DFT results

- β-BaV2P4O14: r²SCAN largest local magnetic moment (spin contribution) 1.638 Bohr magnetons
- magnesium cadmium selenide Mg2CdSe3 (Cc), I at the Se position (site 2 of 3), 1 out of 18: HSE06 calculated width of the largest electronic gap close to E_F 2.662 eV, calculated energy gap between occupied and unoccupied states 0.000 eV
- IrCu8 intermetallic (I4/mmm), (110)-oriented surface, 10.8-Å-thick slab: optB86b-vdW density of states within about 0.2 eV of the Fermi energy 0.462 states/eV per atom
- yttrium vanadium oxide YVO3 (Pnma): AM05+U largest local magnetic moment (spin contribution) 1.897 Bohr magnetons; vs observed: ordered moment = 1.72 μB (low-temperature perovskite phase (below 75 K), single crystal, for V, neutron diffraction magnetic refinement)
- TiMo3S7Te (P3m1): rVV10 density of states within about 0.4 eV of the Fermi energy 0.253 states/eV per atom, spin polarisation near the Fermi level 19.55 %, largest local magnetic moment (spin contribution) 0.417 Bohr magnetons
- SrMgPd2 intermetallic (R-3m), (11-20)-oriented surface, 13.5-Å-thick slab: r²SCAN density of states within about 0.2 eV of the Fermi energy 0.432 states/eV per atom
- TiGeO4(100) (I-4m2), 9.3-Å-thick slab: HSE06 calculated direct band gap 4.488 eV
- NiTe (nickel(II) telluride) (R3m), (11-20)-oriented surface, 10.3-Å-thick slab: r²SCAN surface energy γ 0.51 J m-2
- CoNi3Pt4 intermetallic (I4/mmm): EAM (force field) polycrystalline transverse sound velocity 1.882 km/s, elastic-constant Debye temperature T_D 271.1 K
- In4Al3P6As (P1), neutral vacancy on the In sublattice (site 1 of 4), 28-atom supercell, elemental reference states: SCAN (remark: doubtful: it includes the strain energy of another functional's geometry) E_f 4.79 eV
- HfCo2Al5 (I4/mmm): LDA density of states within about 0.4 eV of the Fermi energy 0.456 states/eV per atom
- lead cadmium sulfide Pb2CdS3 (Immm): r²SCAN lattice constant a 4.058 Å, b 5.896 Å, cell parameter along the c axis 12.31 Å, ρ 7.026 g/cm^3, average nearest-neighbor distance 2.806 Å, smallest interatomic separation 2.730 Å
- CaLaNiCu intermetallic (Amm2): r²SCAN lattice constant a 4.120 Å, b 4.012 Å, cell parameter along the c axis 11.25 Å, ρ 5.380 g/cm^3, average nearest-neighbor distance 2.756 Å, smallest interatomic separation 2.521 Å
- ordered GeSe0.25Te0.75 (Pm), neutral Se antisite on the Te site (site 1 of 2), supercell size: 32 atoms: r²SCAN calculated width of the largest electronic gap close to E_F 0.547 eV, calculated energy gap between occupied and unoccupied states 0.547 eV
- CdZn2S2Se(11-20) (R3m), 5.9-Å-thick slab: r2SCAN+D4 ionization energy 6.18 eV
- Mg2Cd5ZnS8 (Cm), neutral S vacancy (site 6 of 8), 32-atom cell, from the pure elements: r²SCAN E_f 3.56 eV
- nickel tantalum oxide NiTaO4 (I41md), (110)-oriented surface, 9.3-Å-thick slab: PBEsol net magnetization 0.17 μB per atom
- TaMoFe4 (F-43m), Mn substituting for Mo, 1 in 4: mBEEF (remark: doubtful: it includes the strain energy of another functional's geometry) energy of substitution -0.71 eV
- Ba6Os2N6O (R-3): PBEsol formation energy per atom -0.86 eV atom⁻¹
- InGa5N5Sb (P3m1), C at the N position (site 3 of 5), 1 out of 15: r²SCAN lattice constant a 3.252 Å, cell parameter along the c axis 19.51 Å, mean dopant–neighbour distance over the 4 closest atoms 1.975 Å, relative change in volume per atom -0.090 %
- strontium cadmium nickel oxide SrCdNi6O8 (Pm-3): r²SCAN ρ 6.881 g/cm^3, average nearest-neighbor distance 1.990 Å, lattice constant a 5.475 Å, average distance d_avg from Cd to the 8 nearest atoms 2.325 Å, average distance d_avg from Sr to the 8 nearest atoms 2.417 Å
- CuAg3 intermetallic (P63/mmc): PBEsol formation energy per atom 0.08 eV atom⁻¹
- BaZnAl3 intermetallic, (100)-oriented slab, ~13 Å thick, outermost Zn replaced by Mg: PBEsol electron work function 3.57 eV
- K2RuO2F4 (C2/m), neutral interstitial H, supercell size: 36 atoms: r²SCAN maximum host-atom displacement Δr_max 0.187 Å